PdCo2Ni (space group P21/m, No. 11) was studied in PBEsol, where its E_form equals 0.04 eV atom⁻¹.
Hf2NbCN2 (space group P-3m1, No. 164) was studied in r2SCAN, where its volume per atom equals 11.5 A^3/atom.
HfGeO4 (space group P-421m, No. 113) was studied in SevenNet-0 (machine-learned potential), where its volume per atom equals 11.2 A^3/atom. In the lab, HfGeO4 (I41/a) shows a volume of 10.34 Å³/atom (diffraction).
Within PBEsol, TaNb3P4 (space group C2, No. 5) is found to have a d_min(P–first shell) of 2.512 Å and a maximum distance from P to its first-shell neighbors of 2.525 Å.